Calculated properties

| Formula | Space group | System | Functional | Remark | Ionization energy [eV] | observed |
|---|---|---|---|---|---|---|
| wurtzite CdTe | P63mc | (11-20) surface, 9.2 Å film | r2SCAN meta-GGA | - | 5.69 | CdTe (phase not stated): ionisation energy 5.78 eV (photothreshold) |
| (11-20) GaAlN2 surface | P3m1, No. 156 | film 7.9 angstroms in thickness | r2SCAN+rVV10 | - | 5.94 | - |
| (10-10) wurtzite InAs surface | P6_3mc, No. 186 | film 15.1 angstroms in thickness | DFT-LDA | - | 5.07 | InAs (F-43m): ionisation energy 5.42 eV |
| (11-20) NiTeSe surface | P3m1, No. 156 | film 3.7 angstroms in thickness | r2SCAN meta-GGA | - | 4.76 | - |
| As2Se3 | C2/m, No. 12 | two-dimensional (2D) nanosheet, thickness of 4 layers | DFT-LDA | - | 5.13 | - |
| (11-20) GaAlAsSb surface | P3m1, No. 156 | film 8.4 angstroms in thickness | GGA-PBE | - | 5.05 | - |
| (100) CoNbO4 surface | C2/m, No. 12 | film 11.5 angstroms in thickness | GGA-PBEsol | - | 6.83 | - |
| (11-20) TlBiSe2 surface | R-3m, No. 166 | film 4.3 angstroms in thickness | GGA-PBE | - | 4.91 | - |
| (001) SnGe3 surface | C2/m, No. 12 | hydrogen-terminated film, 14.3 Å thick | vdW-DF | - | 4.53 | - |
| WSSe | - | two-dimensional (2D) nanosheet | PW91 | doubtful | 5.95 | - |
| GeC | P6_3/mmc, No. 194 | two-dimensional (2D) nanosheet, thickness of 4 layers | HSE06@PBE | - | 5.34 | - |
| WMoTe4 | Cm, No. 8 | two-dimensional (2D) nanosheet, layer number N = 1 | r2SCAN+D3(BJ) | - | 4.93 | - |
| (100) Ta2O5 surface | Cmmm, No. 65 | film 9.7 angstroms in thickness | HSE06@PBE | - | 7.34 | - |
| (010) Ge2SSe surface | Cm, No. 8 | film 7.7 angstroms in thickness | HSEsol | - | 5.24 | Ge2SSe (alloy, Pnma): ionisation energy 5.6 eV (XPS) |
| PtPdSe4 | P21/c | (010) surface, 11.8 Å film | GGA-PBE | - | 4.52 | - |
| θ-Al2O3 | C2/m | (100) surface, 11.6 Å film | PBEsol+D3 | - | 7.06 | - |